Calculated properties

Q: What does r2SCAN give for Sr7Pb2Ta2N6 (C2)?
A: The computed E$_g$ is 0.5 eV.

Task: estimate the HSE06 result for Hg2Ta2O7 (Imma).
Answer: computed E$_g$ 2.0 eV
Measurements on Hg2Ta2O7 (Fd-3m) find a band gap of 1.8 eV.

Task: estimate the HSE06 result for orthorhombic Ru$_3$Ba$_4$O$_{10}$ (Cmce, No. 64).
Answer: computed E$_g$ 1.6 eV

Q: What does r2SCAN give for Ta8N13 (Pmm2)?
A: The computed E$_g$ is 0.0 eV.

Task: estimate the HSE06+D3 result for tetragonal K$_5$Cs$_2$SbTe$_2$ (I4/mmm, No. 139).
Answer: computed E$_g$ 1.7 eV

Task: estimate the r2SCAN result for monoclinic Ti$_5$ZrO$_{12}$ (Cm, No. 8).
Answer: computed E$_g$ 2.6 eV

Q: What does HSE06 give for 2H-tungsten sulfoselenide?
A: The computed E$_g$ is 1.4 eV.
In experiments on WSeS (P3m1), the optical gap is 1.9 eV (film, 1 layer, 0 K, photoluminescence).

Q: What does r2SCAN+rVV10 give for orthorhombic CdSmRaPSe$_2$ (Pnma, No. 62) (remark: 4f levels left out)?
A: The computed E$_g$ is 1.3 eV.

Task: estimate the HSE06 result for monoclinic PdZn$_{15}$Sr$_8$O$_{24}$ (Pm, No. 6).
Answer: computed E$_g$ 3.0 eV

Task: estimate the HSE06 result for monoclinic AlLiGe$_2$Se$_4$ (P2$_1$/c, No. 14).
Answer: computed E$_g$ 2.3 eV

Q: What does r2SCAN give for rhombohedral LiNaSiB$_3$ (R$\bar{3}$m, No. 166)?
A: The computed E$_g$ is 1.7 eV.

Task: estimate the HSE06 result for Mg2HfSn3I14 (P1).
Answer: computed E$_g$ 2.4 eV

Task: estimate the HSE06 result for Hf5Ir2Cu3AlSn4 (C2).
Answer: computed E$_g$ 0.5 eV

Task: estimate the r2SCAN result for trigonal CuCaI (P$\bar{3}$m1, No. 164).
Answer: computed E$_g$ 0.0 eV

Q: What does DD-RSH-CAM with spin-orbit coupling give for monoclinic Si$_2$As$_2$H$_7$ (P2$_1$/c, No. 14)?
A: The computed E$_g$ is 5.1 eV.

Task: estimate the HSE06 result for monoclinic GaCuAgBS$_4$ (Pc, No. 7).
Answer: computed E$_g$ 3.0 eV

Task: estimate the r2SCAN+rVV10 result for orthorhombic Ba$_{24}$CsO$_{24}$ (Cmmm, No. 65).
Answer: computed E$_g$ 0.0 eV

Task: estimate the r2SCAN+rVV10 result for BaAcAgTe3 (Pnma).
Answer: computed E$_g$ 1.5 eV

Task: estimate the HSE06 result for monoclinic GaAs$_3$O$_9$ (P2$_1$/c, No. 14).
Answer: computed E$_g$ 4.8 eV

Task: estimate the HSE06 result for CuGa3As2Se2 (P-4m2).
Answer: computed E$_g$ 1.0 eV

Task: estimate the HSE06 result for tetragonal ordered KIn$_{0.5}$Ga$_{0.5}$Te$_2$ (I$\bar{4}$2m, No. 121).
Answer: computed E$_g$ 1.5 eV

Task: estimate the HSE06 result for hexagonal BiLu$_3$Rb$_4$O$_8$ (P6$_3$/mmc, No. 194).
Answer: computed E$_g$ 3.7 eV

Q: What does HSE06 give for triclinic PdAgF$_6$ (P$\bar{1}$, No. 2)?
A: The computed E$_g$ is 2.3 eV.

Q: What does HSE06 give for CoEr₂SbI₂ (P3m1, no. 156) (remark: 4f levels left out)?
A: The computed E$_g$ is 1.1 eV.